When strontium azide in Fddd, #70 is calculated with r2SCAN meta-GGA (remark: without LO-TO splitting), the highest-frequency Γ mode without LO–TO splitting is 2182 cm-1. When K2BeB2O5 in C2 is calculated with r2SCAN meta-GGA (remark: without LO-TO splitting), the highest-frequency Γ mode without LO–TO splitting is 1379 cm-1. When W3Ca2Cs2O12 in P213, #198 is calculated with r2SCAN meta-GGA (remark: without LO-TO splitting), the highest-frequency Γ mode without LO–TO splitting is 983 cm-1. When Rb2Th2O5 in C2/m is calculated with DFT (PBE) (remark: without LO-TO splitting), the highest-frequency Γ mode without LO–TO splitting is 591 cm-1. We ran r2SCAN meta-GGA on high-temperature monoclinic bismuth(III) phosphate (remark: without LO-TO splitting) and found that its highest-frequency Γ mode without LO–TO splitting is 1065 cm-1. As measured, BiPO4 (P21/c) has a highest zone-centre phonon of 1076 cm⁻¹ (FTIR of powder). When Mo2ScAgO8 in P-3m1, #164 is calculated with r2SCAN meta-GGA (remark: without LO-TO splitting), the highest-frequency Γ mode without LO–TO splitting is 976 cm-1. We ran r2SCAN+rVV10 on K3Ba3SbP2 in P-62m (remark: without LO-TO splitting) and found that its highest-frequency Γ mode without LO–TO splitting is 204 cm-1. We ran r2SCAN meta-GGA on Ba2Ge2TeO9 in I222, #23 (remark: without LO-TO splitting) and found that its highest-frequency Γ mode without LO–TO splitting is 731 cm-1.